Computed values

PET-OMat-S (machine-learned potential) gives ZrNbB4 (space group No. 71) a bulk modulus of 250 GPa. DFT-r2SCAN gives a neutral silicon vacancy (V_{Si}) in YTiSi (space group No. 129) (24-atom cell) (remark: doubtful) a total spin moment m_s of the cell of 3.471 μB. MACE-MPA-0 (machine-learned potential) gives the (11-20) surface of MgCdZnTe3 (space group P3m1) (9.1 Å film) a γ_surf of 0.2 J/m². DFT-PBEsol gives indium at the aluminum position (In_{Al}) (next to 6 Al, 2 Cu and 4 W) in W2CuAl5 (space group No. 123) (1 in 20) a ΔE_sub of 1.3 eV. revPBE predicts that a (110) slab of CsCl-type LiPd (8.3 Å film) has a calculated band gap E_g of 0.0 eV. DFT-r2SCAN gives a (110) slab of TiSiGe (space group No. 22) (4.2 Å film) (remark: doubtful: it includes the strain energy of another functional's geometry) a γ_surf of 1.7 J/m². PBE+D3(BJ) predicts that a nanosheet of HfSe2 (space group No. 194) (2 layers) has an energy of cleavage of 0.4 J/m². DFT-HSE06 predicts that a (11-20) thin film of ZnSiPAs (about 8 Å thick (on the ordered crystal's own axes), with Bi for the outermost As) has a valence band maximum below the vacuum level of 4.2 eV. r²SCAN+D3(BJ)-ATM gives a (11-20) slab of Zr2IrAuSn2 (space group No. 160) (6.8 Å film) a WF of 4.3 eV. DFT-PBE predicts that neutral hydrogen in an interstitial position (H_{i}) in AlInO3 (space group No. 161) (40-atom cell, from the pure elements) has an E_f of 1.9 eV. revPBE predicts that YGaO3 (space group R32) has an average volume per atom of 13 Å³/atom. DFT (LDA) gives a sheet of NbSnS4 (space group P2/m) (2 layers) a mean density of states in a window of roughly ±0.2 eV centred on E_F of 0.422 states/eV per atom. DFT-PBE predicts that GeSi3C3Sn (space group P3m1) has an enthalpy of formation of 0.3 eV per atom. DFT-PBEsol gives a (101) slab of ordered Sr0.5Ca0.5F2 (space group No. 123) (9.7 Å film) an electron affinity (EA) of 1.3 eV. DFT-PBEsol gives a nanosheet of GeGaSbTe4 (remark: doubtful) a WF of 4.9 eV. DFT-PBE predicts that the (010) surface of Al2B2N3P (space group Cm) (6.7 Å film) has a valence band maximum below the vacuum level of 4.8 eV. vdW-DF-C09 predicts that a neutral Mo vacancy in TaMoS4 (space group P-6m2) (24-atom cell) has a mean density of states in a window of roughly ±0.4 eV centred on E_F of 0.687 states/eV per atom. PBE+D2 predicts that CdV2O6 (space group No. 12) (remark: doubtful: it includes the strain energy of another functional's geometry) has an enthalpy of formation of -2.1 eV per atom. Experiment gives the (110) surface of Mo (Im-3m) a work function of 4.95 eV ((110) face). PW91 gives a (110) slab of bcc Mo (13.4 Å film) a WF of 4.2 eV. PBE+D3(BJ) gives neutral lithium in an interstitial position (Li_{i}) in BiSb3SeTe5 (space group No. 8) (30-atom cell, from the pure elements) an E_f of -0.8 eV. DFT-r2SCAN gives oxygen at the sulfur position (O_{S}) in TaPbS2 (space group No. 194) (6.25% O) a mean density of states in a window of roughly ±0.4 eV centred on E_F of 0.266 states/eV per atom. Experimentally, undoped ZrO2 (tetragonal, P42/nmc) has a band gap of 5.8 eV. r²SCAN+rVV10 predicts that Y substituting for Zr in ZrO2 (space group P42/nmc) (1 in 8) has a calculated largest energy gap near the Fermi level of 4.550 eV and a calculated HOMO-LUMO gap of 0.000 eV. DFT-PBE predicts that Ta3Se4 (space group No. 12) has an enthalpy of formation of -0.6 eV per atom. PET-MAD-S 1.6 (machine-learned potential) predicts that lanthanum at the strontium position (La_{Sr}) in beta-SrSi2 (space group No. 141) (1 in 10) has a ΔE_sub of -0.9 eV.